trigonal NiAs2O6 in P-31m, no. 162 | r2SCAN+U | maximum on-site magnetic moment: 1.75 Bohr magnetons | J_s: 0.00 T | energetic preference for ferromagnetism over the lowest-lying alternative ordering: -6.5 meV per magnetic atom; vs lab value: ordered moment = 2.11 μB (for Ni, neutron powder diffraction)
orthorhombic GaTi2SbO8(100) surface in Immm, no. 71 | r2SCAN | surface energy σ: 0.88 J/m^2
orthorhombic Na2CdTe2 in Ibam, no. 72 | r2SCAN+rVV10 | compression modulus: 22 GPa
ZrTa2Ge3 in P21/c | r2SCAN | ΔE_f: -0.50 eV atom⁻¹
cubic BeB3N4 in P-43m, no. 215 | r2SCAN | compression modulus: 333 GPa
rhombohedral TiMo4Fe3 in R-3m, no. 166, double counting: fixed, kelvin: 600 | PBEsol+DMFT at 600 K with a fixed double counting, paramagnetic | band gap of the paramagnetic state from DMFT: 0.0 eV | ratio of the DMFT effective mass to the band mass: 3.20 | γ_DMFT per f.u.: 127.5 mJ/(mol K²) | largest PM-state long-lived site magnetic moment along one axis calculated with DMFT: 1.40 Bohr magnetons | maximum root-mean-square z component of the instantaneous local moment in DMFT: 2.12 Bohr magnetons
Rb4NaGeO3(NH)(NH2) in P-1 | G0W0 from r2SCAN | calculated direct–fundamental quasiparticle gap difference (G₀W₀, electron–hole interaction neglected): 0.03 eV
monoclinic Zn2Sc2S5 in P21/c, no. 14 | r2SCAN+rVV10 | D_calc: 3.58 g cm⁻³ | decomposition energy ΔE_d (compound minus competing phases): 93 meV/atom | atomization energy per atom: 4.59 eV atom⁻¹
orthorhombic TiNb4Te2S6 in Cmce, no. 64 | r2SCAN (remark: the magnetic order is undecided) | total magnetic moment per atom: 0.06 μ_B/atom
monoclinic Fe3TcO8 in C2, no. 5 | r2SCAN | cell volume per atom: 10.6 Å3/atom
triclinic VWS8(001) surface in P1, no. 1 | r2SCAN+D4 | surface energy σ: 0.09 J/m^2
cubic AcCuO3 in Pm-3m, no. 221 | r2SCAN+U | ΔE_f: -2.28 eV atom⁻¹
cubic NiAlSb(100) surface in F-43m, no. 216, no spin | r2SCAN | work function φ: 4.31 eV
ZrWB3 in Cmcm | r2SCAN | ΔE_f: -0.20 eV atom⁻¹
rhombohedral In3WO6 in R3, no. 146 | r2SCAN+U | calculated E_g: 0.00 eV
tetragonal Ta2VO6 in P42/mnm, no. 136 | r2SCAN+U | energy of the lowest non-altermagnetic order relative to the lowest altermagnetic order: -6.8 meV per magnetic atom
hexagonal Mn5Ge3(10-12) surface in P63/mcm, no. 193 | r2SCAN | work function φ: 4.33 eV
orthorhombic LuReN3(121) surface in Pnma, no. 62 | r2SCAN | work function φ: 4.44 eV
monoclinic LaSmSiO5 in C2/m, no. 12 | r2SCAN (remark: 4f levels left out) | calculated E_g: 4.52 eV
trigonal CaFeAlGe2 in P3m1, no. 156 | r2SCAN | cell volume per atom: 20.9 Å3/atom
tetragonal Cr2MnAs2 in P4/nmm, no. 129 | r2SCAN+rVV10 | D_calc: 6.39 g cm⁻³ | atomization energy per atom: 3.70 eV atom⁻¹ | electronic density of states at the Fermi level N(E_F): 0.527 per eV per atom
NbC in P63/mmc, no spin | r2SCAN | ΔE_f: -0.62 eV atom⁻¹; vs lab value: NbC (cubic face-centered, Fm-3m): formation enthalpy = -0.731 eV/atom
hexagonal OsIrB2 in P-6m2, no. 187 | r2SCAN | D_calc: 15.99 g cm⁻³ | decomposition energy ΔE_d (compound minus competing phases): 38 meV/atom | atomization energy per atom: 7.14 eV atom⁻¹ | electronic density of states at the Fermi level N(E_F): 0.31 per eV per atom
triclinic Bi2TeSe6 in P-1, no. 2 | r2SCAN+rVV10 | D_calc: 6.39 g cm⁻³ | decomposition energy ΔE_d (compound minus competing phases): 30 meV/atom | atomization energy per atom: 2.86 eV atom⁻¹ | electronic density of states at the Fermi level N(E_F): 0.02 per eV per atom
RuIr2O6 in P42/mnm | r2SCAN | D_calc: 10.16 g cm⁻³ | decomposition energy ΔE_d (compound minus competing phases): -2 meV/atom | atomization energy per atom: 5.22 eV atom⁻¹ | electronic density of states at the Fermi level N(E_F): 0.36 per eV per atom
hexagonal Re9Os9B2 in P-6m2, no. 187 | r2SCAN | ΔE_f: -0.12 eV atom⁻¹
double perovskite Bi2FeCrO6 | r2SCAN+U | cell volume per atom: 12.3 Å3/atom
Al2O3(CO2) in P63/mmc | r2SCAN+rVV10 | D_calc: 2.69 g cm⁻³ | decomposition energy ΔE_d (compound minus competing phases): 245 meV/atom | atomization energy per atom: 6.06 eV atom⁻¹
Ruddlesden-Popper Ba2SnO4 in I4/mmm, no. 139 | r2SCAN | shear modulus μ: 56 GPa | Young's modulus of elasticity: 144 GPa
monoclinic Hf3Te in C2/m, no. 12 | r2SCAN (remark: the magnetic order is undecided) | maximum on-site magnetic moment: 0.11 Bohr magnetons | J_s: 0.04 T | magnitude of the spin polarisation of the Fermi-level density of states: 31 % | energetic preference for ferromagnetism over the lowest-lying alternative ordering: 2 meV per magnetic atom
trigonal CuC5 in P-3m1, no. 164 | r2SCAN+rVV10 | cell volume per atom: 9.2 Å3/atom
cubic ScTa6Ge in F4132, no. 210 | r2SCAN | total magnetic moment per atom: 0.00 μ_B/atom